Computed values

PET-OMat-S (machine-learned potential) run on GaAl2PAs2 [P3m1], +2% biaxial strain in the (0001) plane finished: energy difference ΔE with respect to the unstrained lattice = 8.650 meV per atom, average of the two in-plane principal stresses (tension taken as positive) = 2.966 GPa
CHGNet 0.3.0 (machine-learned potential) run on KCr3O8 [C2/m] finished: atomic volume = 15.9 Å³/atom; vs measured: volume 14.89 Å³/atom (diffraction)
PET-MAD-S 1.6 (machine-learned potential) run on LaLiOS [P4/nmm] (remark: without LO-TO splitting) finished: highest Γ-point phonon frequency = 513 cm^-1
HSE06@PBE run on orthorhombic TlCl [Cmcm], +0.5% isotropic strain within the (100) plane finished: theoretical band gap E_g = 2.93 eV; vs measured: unstrained TlCl (CsCl structure, Pm-3m): band gap 3.25 eV (4.2 K, indirect, X6+ to R6-)